DFT results

At the PBE level, a two-dimensional structure of Mg₂SnBr₆ (biaxially strained in plane by +1.5%) shows a ΔE vs. the undeformed cell of 2.100 meV/atom and an average in-plane stress σ_2D (+ tensile, − compressive) of 0.487 N/m.

According to PBE, trigonal Na₂CoGaO₄ [P3̄m1] (at a pressure of 5 GPa) has a volume per atom of 9.9 Å^3/atom.

According to PBE, tetragonal Mn₂CuAuIn₈ [P422] (-1% strain applied along the [110] axis) has an a of 6.745 angstrom, a c of 5.616 angstrom, a ρ of 8.376 g/cm3, a mean distance to the closest neighbouring atom of 2.823 angstrom, a distance from manganese to the closest atom in its first coordination shell of 2.808 angstrom and a distance from manganese to the furthest atom in its first coordination sphere of 2.925 angstrom.

Measurements on CaSi2 (P-3m1) find a volume of 22.25 Å³/atom (diffraction). According to PET-OMat-S (machine-learned potential), cubic CaSi₂ [P4₁32] has a volume per atom of 21.6 Å^3/atom.

At the LDA level, monoclinic CoNi₃Si₈ [C2/m] (ε_biax = +2% in the (100) plane) shows a DOS within ~0.4 eV of E_F of 0.223 states/eV per atom.

At the PBE level, RuCoNi2Al4 [R-3m] (-1.6% biaxial strain in the (0001) plane) shows a net magnetic moment μ of 0.14 μ_B/atom.

At the PET-OMat-S (machine-learned potential) level, tetragonal RhCuAl₂ [P4/mmm] shows a Hill shear modulus of 54.13 GPa, a modulus of elasticity (Hill average) of 144.6 GPa, an elastic tensor component C11 of 177.8 GPa, an elastic tensor component C12 of 128.1 GPa, an elastic tensor component C13 of 133.2 GPa and an elastic tensor component C33 of 176.5 GPa.

At the RPBE level, tetragonal YMoSi [P4/nmm] (remark: without LO-TO splitting) shows a highest-frequency Γ mode without LO–TO splitting of 330 1/cm.